BaBi2O6 (P-31m): theory against experiment

### Band gap
| source | value | notes |
|---|---|---|
| G0W0 with spin-orbit coupling | 3.24 eV | calculated |
| GW (G0W0@HSE06) | 3.64 eV | calculated |
| PBE0 | 3.68 eV | calculated |
| DFT-PBEsol | 1.49 eV | calculated |
| rev-vdW-DF2 | 1.31 eV | calculated |
| DFT-HSE06 | 2.82 eV | calculated |
| mBJ | 2.73 eV | calculated |
| DFT-r2SCAN | 1.92 eV | calculated |
| r²SCAN+D3(BJ) | 2.01 eV | calculated |
| optB86b-vdW | 1.35 eV | calculated |
| DFT-PBE | 1.34 eV | calculated |
| DFT (LDA) | 1.46 eV | calculated |
| vdW-DF3-opt1 | 1.42 eV | calculated |
| SCAN0 | 3.69 eV | calculated |
| lab | 2.6 eV | optical gap, diffuse reflectance |
| lab | 1.93 eV | PbSb2O6 type |

### Lattice constant a
| source | value | notes |
|---|---|---|
| DFT-HSE06 | 5.576 Å | calculated |
| DFT-r2SCAN | 5.606 Å | calculated |
| lab | 5.575 Å | synchrotron powder XRD |
| lab | 5.576 Å | powder, diffraction |

### Lattice constant c
| source | value | notes |
|---|---|---|
| DFT-HSE06 | 5.785 Å | calculated |
| DFT-r2SCAN | 5.772 Å | calculated |
| lab | 5.738 Å | synchrotron powder XRD |
| lab | 5.789 Å | powder XRD |